We ran PBEsol on Pt2GeSi in Pmc21 and found that its V/N is 16 A^3/atom.
We ran PBEsol on a (111)-oriented surface of L12 Fe3Ge (film 6.2 angstroms in thickness) and found that its work function Φ is 4.8 eV.
We ran RPBE on a (11-20)-oriented surface of COTi2 in #166 (film 7.5 angstroms in thickness) and found that its work function Φ is 2.7 eV.
When copper on the cadmium site in cadmium zinc sulfide (CdZn2S3) in #156 (on 1 of 4 sublattice sites) is calculated with WC (remark: doubtful: the moment doesn't fit the electron count, so bands are partly filled on this k-mesh), the total spin moment ms of the cell is 0.556 Bohr magnetons and the maximum atom-resolved spin moment is 0.180 Bohr magnetons.
We ran PBE on a neutral oxygen vacancy (site 1 of 3) in GeO8Si3 in #65 (24-atom supercell) and found that its average outward relaxation of the first-neighbor shell around the defect is -0.057 Å and its largest host-atom relaxation distance is 0.450 Å.
When a (110)-oriented surface of cesium potassium fluoride (CsKF2) in #123 (film 5.8 angstroms in thickness) is calculated with HSE06@PBE, the E_vac − E_CBM is 0.7 eV.
When a neutral gallium vacancy (site 3 of 3) in indium gallium phosphide (InGaP2) in #6 (24-atom cell, μi = μi(pure element)) is calculated with optB88-vdW (remark: doubtful: it includes the strain energy of another functional's geometry), the formation enthalpy is 3.3 eV.
When Cs2AgTaS4 (Fddd) is measured, the volume is 32.40 Å³/atom (diffraction). We ran PBEsol on cesium silver tantalum sulfide (Cs2AgTaS4) in #70 and found that its V/N is 32 A^3/atom.
When AsCs2H4O8P in #6 is calculated with r2SCAN, the calculated density is 3.480 g/cm3, the average distance from each atom to its closest neighbor is 1.476 Å, the unit-cell parameter a is 5.008 Å, the lattice constant b is 6.375 Å, the c is 7.885 Å and the cell angle beta (conventional cell) is 107.3 degrees.
We ran SCAN on a neutral gallium vacancy in indium gallium arsenide (InGa2As3) in #8 (30-atom supercell) and found that its calculated energy gap between occupied and unoccupied states is 0.000 eV.
When a (0001)-oriented surface of dhcp aluminum (film 4.7 angstroms in thickness) is calculated with SCAN (remark: doubtful), the density of states N(E) averaged over approximately EF ± 0.2 eV is 0.483 states/eV per atom.
We ran PBEsol on an ultrathin sheet of manganese bismuth telluride (MnBi2Te4) and found that its ionization potential (IP) is 4.6 eV.
We ran PBEsol on Si substituting for N in Sc3NTe3 in P-62m (1 in 4) (remark: doubtful) and found that its density of states N(E) averaged over approximately EF ± 0.4 eV is 0.364 states/eV per atom.
We ran HSE06@PBE on the (11-20) surface of Ca2NH in P-3m1 (10.4 Å film) and found that its E_vac − E_CBM is 1.5 eV.
When a (11-20)-oriented surface of C2HfSi in #160 (film 6.6 angstroms in thickness) is calculated with SevenNet-l3i5 (machine-learned potential) (remark: doubtful: the cell, or its vacuum, may be too small for this result), the E_surf is 1.2 J/m².
We ran PBEsol on neutral antisite aluminum on the indium sublattice in AlAs2GaIn2Sb2 in #25 (32-atom supercell) and found that its average outward relaxation of the first-neighbor shell around the defect is -0.127 Å and its largest host-atom relaxation distance is 0.132 Å.